At the DFT (PBEsol) level, CrCoAl (I4mm) shows a bulk modulus of 206 GPa.

At the HSE06 hybrid DFT level, NbRuCoAl (Pmmm) shows a cell volume per atom of 14 A^3/atom.

At the r2SCAN+rVV10 level, Mn2Fe3AlS8 (R-3m) shows a net magnetization of 0.4 μ_B/atom.

According to DFT (PBEsol), Cs4TaNb3N8 (P-4) has a calculated bandgap of 1.8 eV.

At the r2SCAN meta-GGA level, TiCo8 (I4/mmm) (remark: doubtful) shows a calculated bandgap of 0.0 eV.

At the HSE06+D3(BJ) level, C3H20N4O10 (Fmm2) (at 4 GPa) (remark: doubtful) shows a hole eff. mass (directional harmonic avg.) of 4.901 m_e.

At the vdW-DF2 level, kotulskite (palladium monotelluride) shows a N(E) within ~0.2 eV of EF of 0.518 states/eV per atom and a mean Fermi velocity ⟨vF⟩ of 5.678 10⁵ m/s.

According to r2SCAN meta-GGA, MgLi2SiTe4 (I-42m) has an elastic constant C13 of 21.73 GPa, an elastic constant C33 of 36.04 GPa, an elastic constant C44 of 13.80 GPa, a Voigt-Reuss-Hill Poisson ratio ν_VRH of 0.315, a longitudinal wave speed cL in a polycrystal of 3.403 km/s and a transverse wave speed cT in a polycrystalline solid of 1.768 km/s.

At the DFT-LDA level, WCo (Pmma) shows a cell volume per atom of 12 A^3/atom.

According to PET-OMat-S (machine-learned potential), Mn4AuC2As (P-6m2) has an elastic constant C44 of 54.00 GPa, a Voigt-Reuss-Hill Poisson ratio ν_VRH of 0.356, a longitudinal wave speed cL in a polycrystal of 5.251 km/s, a transverse wave speed cT in a polycrystalline solid of 2.484 km/s and an elastic Debye temperature θD of 366.1 K.

According to vdW-DF-cx, HfZrMoS6 (P-31c) has a spin polarisation near the Fermi level of 43.44 % and a maximum site-projected spin moment of 1.365 μ_B.

At the WC level, In3Ga5Sb5As3 (Pmm2) (biaxially strained by +1.5% in the (100) plane) shows a calculated bandgap of 0.0 eV.

At the vdW-DF-cx level, SrAuSn2 (Cmcm) (-2% uniaxial strain along [100]) shows a N(E) within ~0.2 eV of EF of 0.354 states/eV per atom.

According to HSE06 hybrid DFT, CaAg2S2 (P-3m1) (at 5 GPa) has a volume change of -6.653 %.

At the BEEF-vdW level, Hf5Ti3Mo6 (Pm) (remark: doubtful: it includes the strain energy of another functional's geometry) shows a formation enthalpy of 0.0 eV/atom.

At the SOGGA11 level, PbGeSi3 (C2/m) shows a N(E) within ~0.2 eV of EF of 0.120 states/eV per atom.

At the r2SCAN meta-GGA level, HfTa3C4 (C2/m) shows an avg. NN distance at the Hf site (6 neighbors) of 2.278 angstrom.

At the r2SCAN meta-GGA level, PtNiCu2Al6 (P3m1) (biaxially strained by +0.5% in the (0001) plane) shows a cell parameter a of 4.157 angstrom, a lattice constant c of 9.898 angstrom, a D_calc of 6.086 g/cm3, an avg. NN distance rNN of 2.435 angstrom, a minimum first-shell distance around Pt of 2.495 angstrom and a first-shell Pt bond distance (max.) of 2.857 angstrom.

According to MS0, Ni3Cu2Ga (Cmmm) (+2% uniaxial strain along [001]) has a N(E) within ~0.2 eV of EF of 0.584 states/eV per atom.

According to r2SCAN meta-GGA, Ga3Al2PSb4 (R3m) (uniaxial [11-20] strain of -2.4%) has a N(E) within ~0.2 eV of EF of 0.019 states/eV per atom, an E(ε) − E(0) of 4.465 meV per atom and a uniaxial stress (+ tensile, − compressive) of -2.213 GPa.

At the MACE-MPA-0 (machine-learned potential) level, TiTaWCo (F-43m) shows a bulk modulus of 216 GPa.

At the r2SCAN0 level, triclinic bismuth orthoniobate shows a calculated bandgap of 4.8 eV. As measured, it has a band gap of 3.36 eV (powder, diffuse reflectance).

At the DFT (PBEsol) level, Au2GaSn2 (Cmc21) (uniaxial [010] strain of -2.4%) shows a cell volume per atom of 24 A^3/atom.

According to r2SCAN meta-GGA, Fe2CoPt2Ni3 (Pmmm) (at 8 GPa) has a cell volume per atom of 12 A^3/atom.

At the SevenNet-l3i5 (machine-learned potential) level, MnCoPtAl (F-43m) shows a min. optical phonon freq. at Γ (imag. as negative) of 53.20 cm-1.

According to r2SCAN meta-GGA, Sn6S2SeTe3 (Pmmm) has a cell volume per atom of 29 A^3/atom.

At the DFT-LDA level, ScIn2Ga2N5 (R3m) (remark: doubtful: it includes the strain energy of another functional's geometry) shows a formation enthalpy of -0.9 eV/atom.

According to HSE06 hybrid DFT, Hf3Nb3Ru4Ir2 (P4/mmm) (on the lattice of Hf3Zr3Ru4Ir2) has a calculated bandgap of 0.0 eV.

At the rVV10 level, C8H9NTe (P-1) (remark: without LO-TO splitting) shows a highest phonon wavenumber at q = 0 (without LO–TO splitting) of 3136 cm-1.

At the GFN1-xTB (tight binding) level, Cu4CdHgCl8 (Amm2) shows an elastic Debye temperature θD of 136.7 K.

At the GLLB-SC level, AsGaCl6 (R-3) shows a hole eff. mass (directional harmonic avg.) of 1.579 m_e.

At the DFT (PBEsol) level, AuAg2Sn2 (Pmma) (fixed AuCo2Sn2 cell) shows a N(E) within ~0.2 eV of EF of 0.319 states/eV per atom.